r2SCAN run on SrCa2Rh6P6 (strontium calcium rhodium phosphide) (No. 71) finished: formation enthalpy = -1.0 eV per atom
r2SCAN run on intermetallic RbNi2In9 (No. 191) finished: formation enthalpy = -0.2 eV per atom
r2SCAN run on intermetallic MnAl3 (No. 187) finished: formation enthalpy = -0.2 eV per atom [experiment: MnAl3 (phase not stated): formation enthalpy -15.3 kcal/mol, or -0.166 eV/atom (298 K)]
r2SCAN run on rocksalt yttrium antimonide (No. 225) finished: formation enthalpy = -1.4 eV per atom [experiment: formation enthalpy -50 kcal/mol (NaCl type)]
HSE06 run on magnesium zirconate (No. 161) finished: formation enthalpy = -3.2 eV per atom
r2SCAN+U run on Li4Fe3GaO8 (lithium iron gallium oxide) (No. 115) finished: formation enthalpy = -2.0 eV per atom
r2SCAN run on intermetallic Sr3Ir4Pb13 (No. 223) finished: formation enthalpy = -0.3 eV per atom
r2SCAN run on Ti3S (titanium sulfide) (No. 82) finished: formation enthalpy = -0.9 eV per atom
r2SCAN+U run on CuMn2O6 (copper manganese oxide) (No. 58) finished: formation enthalpy = -1.2 eV per atom
r2SCAN run on Sr2GaIrO6 (C2/m) finished: formation enthalpy = -2.1 eV per atom
r2SCAN+rVV10 run on BPSi2 (No. 17) finished: formation enthalpy = -0.1 eV per atom
r2SCAN run on intermetallic Y6Ir5 (No. 139) finished: formation enthalpy = -0.8 eV per atom
r2SCAN+U run on Cu3MgV4O14 (copper magnesium vanadium oxide) (No. 1) finished: formation enthalpy = -2.0 eV per atom
r2SCAN+rVV10 run on As2CuS6V (No. 1) finished: formation enthalpy = -0.3 eV per atom
r2SCAN run on RbIrS2 (R-3m) finished: formation enthalpy = -0.8 eV per atom
r2SCAN run on BCSc (No. 194) finished: formation enthalpy = -0.7 eV per atom
r2SCANh run on Mg2VN3 (magnesium vanadium nitride) (No. 36) finished: formation enthalpy = -1.2 eV per atom
r2SCAN run on W2Fe3Si (tungsten iron silicide) (No. 194) finished: formation enthalpy = -0.2 eV per atom
r2SCAN run on intermetallic Mn2VGa (No. 225) finished: formation enthalpy = -0.3 eV per atom
r2SCAN+rVV10 run on GeI2Cl2 (C2/c) finished: formation enthalpy = -0.7 eV per atom
r2SCAN+rVV10 run on α-BaO8P2Ti finished: formation enthalpy = -3.0 eV per atom
r2SCAN run on Cd3In2Se6 (cadmium indium selenide) (No. 146) finished: formation enthalpy = -0.7 eV per atom
HSE06 run on AgAs2MnO7 (No. 1) finished: formation enthalpy = -1.2 eV per atom
HSE06 run on perovskite BiO3Sr finished: formation enthalpy = -1.8 eV per atom
r2SCAN run on intermetallic Y3Rh2Cu (No. 164) finished: formation enthalpy = -0.7 eV per atom
r2SCAN run on CrB-type NiPr finished: formation enthalpy = -0.2 eV per atom [experiment: formation enthalpy -56.19 kJ/mol, or -0.2912 eV/atom (powder, high-temperature direct synthesis calorimetry)]
r2SCAN run on defect chalcopyrite mercury gallium telluride finished: formation enthalpy = -0.4 eV per atom
r2SCAN run on intermetallic Sc5ZrCu4 (No. 123) finished: formation enthalpy = -0.2 eV per atom
r2SCAN run on Cu4MnSe4 (copper manganese selenide) (No. 121) finished: formation enthalpy = -0.3 eV per atom
r2SCAN run on intermetallic DyTi2Ga4 (No. 139) finished: formation enthalpy = -0.6 eV per atom
HSE06 run on AgInSe4Si (No. 82) finished: formation enthalpy = -0.5 eV per atom
r2SCAN run on Li8Sb2Te (No. 71) finished: formation enthalpy = -0.8 eV per atom